Task: estimate the rev-vdW-DF2 result for Mg4ZnCdO6 (C2/m).
Answer: calculated E_gap 2.58 eV

Q: What does PET-OMat-S (machine-learned potential) give for nickel monosilicide (Fm-3m)?
A: The atomic volume is 13.3 Å³/atom.
Experiment gives NiSi (Pnma) a volume of 12.10 Å³/atom (diffraction).

Task: estimate the PBEsol result for LiAgZnSiSe3Te (P1).
Answer: shear modulus (VRH average) 17.10 GPa, modulus of elasticity (Hill average) 45.58 GPa, Poisson's ratio (Voigt–Reuss–Hill average) 0.333, longitudinal wave velocity of the polycrystalline aggregate 3.711 km/s and transverse acoustic velocity v_T in polycrystalline form 1.858 km/s

Q: What does PBEsol give for WC-type VN (P-6m2)?
A: The atomic volume is 8.3 Å³/atom.
In experiments on VN (Fm-3m), the volume is 8.79 Å³/atom (diffraction).

Q: What does r²SCAN give for strontium aluminate (Pnma)?
A: The density is 4.803 g/cc, the average nearest-neighbor distance is 1.998 angstrom, the a-axis length is 9.231 angstrom, the b is 2.906 angstrom, the lattice parameter c is 10.60 angstrom and the mean bond length between the Sr site and its 8 nearest neighbours is 2.501 angstrom.

Q: What does PET-OMat-S (machine-learned potential) give for Mg3ZnCd2Cl6 (C2/m)?
A: The compression modulus is 5 GPa.

Task: estimate the r2SCAN+D3(BJ)-ATM result for Cs6OPo2 (P-3m1).
Answer: wavenumber of the lowest-lying optical phonon at the Brillouin zone centre (negative if imaginary) 26.29 cm-1, ⟨ε_∞⟩ 4.343 and directionally averaged long-wavelength refractive index 2.084

Task: estimate the PBEsol result for TiPtFeAl (I-4m2).
Answer: net magnetic moment μ 0.25 Bohr magnetons per atom

Q: What does PBEsol give for RbVCl6 (F-43m) (on the lattice of KVCl6)?
A: The calculated min. direct gap is 0.729 eV.

Task: estimate the r²SCAN result for SnGe3 (P-4m2) (+3.38% shear strain between [110] and [001]).
Answer: calculated E_gap 0.00 eV

Q: What does MN12-SX give for CsKBe2Br6 (Cm) (-0.75% biaxial strain in the (100) plane)?
A: The calculated min. direct gap is 4.872 eV.

Q: What does r2SCAN+rVV10 give for SnSi6C (Pm) (-2.25% biaxial strain in the (100) plane)?
A: The strain energy is 14.54 meV/atom and the direction-averaged in-plane stress σ_ip (positive for tension) is -5.837 GPa.

Task: estimate the PBEsol result for NaAg4Br5 (I4/mmm).
Answer: calculated E_gap 0.68 eV

Task: estimate the r²SCAN result for Ta4NiIr7 (C2/m) (-1% biaxial strain in the (001) plane).
Answer: maximum distance from Ni to its first-shell neighbors 2.748 angstrom and strain component in the direction normal to (001) 0.956 %

Q: What does PBEsol give for ScRuCo2C (P4/mmm) (-1% biaxial strain in the (001) plane)?
A: The wavenumber of the lowest-lying optical phonon at the Brillouin zone centre (negative if imaginary) is 143.9 cm-1.

Task: estimate the r²SCAN result for Pt4NiAu (P4/mmm) (remark: doubtful).
Answer: atomic volume 14.9 Å³/atom

Task: estimate the OFR2 result for HfAl7 (Fm-3m) (on the lattice of HfGa7).
Answer: average DOS within approximately ±0.2 eV of the Fermi level 0.540 states/eV per atom

Task: estimate the HISS+SOC result for δ-YH2 (Fm-3m).
Answer: average DOS within approximately ±0.4 eV of the Fermi level 0.180 states/eV per atom

Q: What does PBEsol+DMFT give for NbS2H (R3m)?
A: The largest persistent d-electron local moment in the paramagnet is 0.000 μB and the maximum short-time (τ = 0) d-shell moment is 1.644 μB.

Task: estimate the PBEsol result for VPbO2 (R-3m) (+2% uniaxial strain along [1-100]) (remark: without LO-TO splitting).
Answer: highest Γ-point phonon frequency 488 cm-1

Task: estimate the SCAN+rVV10 result for AgNaSn2I6 (R3).
Answer: average electron effective mass 0.52 m_0

Q: What does MACE-MPA-0 (machine-learned potential) give for CaCu4Bi2 (R-3m)?
A: The ΔE_f is -0.07 eV per atom.

Task: estimate the GFN1-xTB (tight binding) result for Si5C (P3m1) (at 2 GPa) (remark: without LO-TO splitting).
Answer: highest Γ-point phonon frequency 648 cm-1

Task: estimate the PBEsol+DMFT result for TiTeHBr (R3m).
Answer: largest persistent d-electron local moment in the paramagnet 0.055 μB and maximum short-time (τ = 0) d-shell moment 1.549 μB

Task: estimate the r2SCAN+SOC result for TaNbCSn (P-3m1).
Answer: calculated E_gap 0.00 eV

Task: estimate the PBEsol result for NbO (Pm-3m) (+0.5% uniaxial strain along [111]).
Answer: average DOS within approximately ±0.2 eV of the Fermi level 0.375 states/eV per atom, strain energy 0.287 meV/atom and uniaxial stress σ (positive in tension) 1.497 GPa

Q: What does r2SCAN-L give for AgAl (I41/amd)?
A: The average DOS within approximately ±0.2 eV of the Fermi level is 0.373 states/eV per atom.

Task: estimate the AM05 result for VRuO4 (Cmmm).
Answer: average DOS within approximately ±0.2 eV of the Fermi level 0.585 states/eV per atom

Q: What does PBEsol give for Mg4ZnO5 (R-3m) (-1.6% biaxial strain in the (0001) plane)?
A: The atomic volume is 9.2 Å³/atom.

Q: What does PBEsol give for barium cyanamide (R-3m) (+1% biaxial strain in the (0001) plane, other dimensions held)?
A: The calculated min. direct gap is 3.859 eV.

Task: estimate the r²SCAN result for Y2TeH4 (R-3m).
Answer: wavenumber of the lowest-lying optical phonon at the Brillouin zone centre (negative if imaginary) 107.4 cm-1, ⟨ε_∞⟩ 8.265 and directionally averaged long-wavelength refractive index 2.875

Q: What does SCAN+rVV10 give for NiCu3In2 (P-3m1)?
A: The atomic volume is 14.1 Å³/atom.